MgZn5O6 (#156), (10-10) in-plane biaxial strain of +1.6%; rigid-ion Morse (force field); elastic strain energy 2.832 meV/atom; average in-plane stress (σxx + σyy)/2 (tensile > 0) 2.459 GPa
V3CN2 (C2/m); PET-OMat-S (machine-learned potential); G_Hill 163.6 GPa; isotropic Young's modulus in the Voigt–Reuss–Hill (VRH) scheme 413.9 GPa; ν (Hill average) 0.265; vL (polycrystal) 9.220 km/s; transverse sound velocity vt of the polycrystalline aggregate 5.212 km/s; θD from elastic constants 833.9 K
KFe2O3 (#12); PBE+U; volume per atom 16.7 Å³/atom
MgCd2PAs (#156); DFT (LDA) (remark: doubtful: the gap is so narrow that the bands may be crossed or inverted); theoretical Eg (direct) 0.186 eV
ZrS2 (P42/nmc); DFT (LDA); heat of formation -1.58 eV atom⁻¹ [lab value: ZrS2 (hexagonal, P-3m1): formation enthalpy -577.4 kJ/mol (298 K)]
CaZrRh6Si4 (#191); DFT-PBE; lattice parameter along the a axis 5.485 angstrom; length of lattice vector c 7.373 angstrom; theoretical density 7.444 g cm⁻³; average distance from each atom to its closest neighbor 2.542 angstrom
Ga2AlAs3 (#119); GW (G₀W₀@PBEsol); theoretical Eg (direct) 1.688 eV
SiSeI2 (#12); DFT-PBE (remark: doubtful: it includes the strain energy of another functional's geometry); heat of formation -0.02 eV atom⁻¹
Zn2NBr (#62), (100) in-plane biaxial strain of +1.2%; DFT-PBE (remark: doubtful); directional harmonic mean hole mass ⟨1/mh*⟩⁻¹ 0.726 m₀
Sc2AlGa2N5 (R3m); DFT-PBEsol; electron effective mass 0.48 m₀
InGa2SbAs2 (P3m1); DFT-PBE; lowest optical-branch frequency at the BZ center (negative for an imaginary mode) 41.54 cm^-1
MnRu (#38); PET-OMat-S (machine-learned potential); volume per atom 12.3 Å³/atom
Al7N2P3As2 (#8); SevenNet-0 (machine-learned potential) (remark: without LO-TO splitting); maximum zone-center phonon frequency (no LO-TO splitting) 529 cm^-1
MnFeGe2 (#191), (0001) in-plane biaxial strain of -0.5%; DFT (LDA); volume per atom 13.5 Å³/atom
SnHfO4 (#65); DFT-PBEsol; volume per atom 12.4 Å³/atom
O1-NiO2; PET-OMAD-S+D3(BJ) (machine-learned potential); volume per atom 9.7 Å³/atom
orthorhombic GeSe, (100) in-plane biaxial strain of -2%; rVV10; volume per atom 24.3 Å³/atom [lab value: unstrained GeSe (Pnma): volume 22.91 Å³/atom (diffraction)]
BC8 Si, (001) in-plane biaxial strain of +1%; DFT (LDA); lowest optical-branch frequency at the BZ center (negative for an imaginary mode) 144.9 cm^-1
Ti2S3Te (#166); DFT-PBE; volume per atom 21.6 Å³/atom
MnO (#166); PBE+U; maximum local spin moment 4.227 Bohr magnetons [lab value: ordered moment 4.7 μB (NaCl type, rhombohedrally distorted, for Mn)]
CsKNiF6 (#216); DFT-PBE; volume per atom 19.1 Å³/atom
GdNi (#63), -2.4% uniaxial deformation along [001]; DFT-PBE; lattice parameter along the a axis 3.804 angstrom; b 10.52 angstrom; length of lattice vector c 4.119 angstrom; theoretical density 8.700 g cm⁻³; average distance from each atom to its closest neighbor 2.724 angstrom; d_min(Gd–first shell) 2.891 angstrom [lab value: GdNi (Cmcm): a = 3.764, b = 10.329, c = 4.242 Å (diffraction, on the paper's own axes); unstrained GdNi (CrB type, Cmcm): density 8705 kg/m³ (polycrystal)]
TlGaS2 (#187); PBE+D3(BJ); volume per atom 24.5 Å³/atom
Ru2Ir2Cu3Al7 (P4mm), +2.4% biaxial strain in the (100) plane; DFT (LDA); D(E) averaged from about 0.4 eV below to about 0.4 eV above EF 0.296 states/eV per atom
Cr3Ru3P2 (#6); PET-OMat-S (machine-learned potential); volume per atom 12.8 Å³/atom
NbWO5 (I4mm); DFT (r2SCAN); heat of formation -2.36 eV atom⁻¹
Hf5Ti3N8 (#12), +3.6% [010]/[001] shear strain; DFT-PBEsol; theoretical VBM–CBM gap 0.00 eV
Ge2SeTe (#166); SevenNet-l3i5 (machine-learned potential); volume per atom 24.9 Å³/atom
PtFeNi6 (Fm-3m), +1.5% biaxial strain in the (001) plane; LDA (VWN); theoretical VBM–CBM gap 0.00 eV
CrAuO2 (#166), external pressure of 10 GPa; DFT-PBEsol; G_Hill 58.00 GPa; isotropic Young's modulus in the Voigt–Reuss–Hill (VRH) scheme 160.6 GPa; C11 319.5 GPa; C12 139.9 GPa; C13 186.2 GPa; C33 497.5 GPa
RuSe2 (Pa-3); DFT-PBE (remark: without LO-TO splitting); maximum zone-center phonon frequency (no LO-TO splitting) 262 cm^-1
SiGe (Ama2), -2% uniaxial strain along [010]; DFT-PBEsol; lattice parameter along the a axis 3.955 angstrom; b 10.88 angstrom; length of lattice vector c 7.907 angstrom; theoretical density 3.932 g cm⁻³; average distance from each atom to its closest neighbor 2.375 angstrom; d_min(Si–first shell) 2.360 angstrom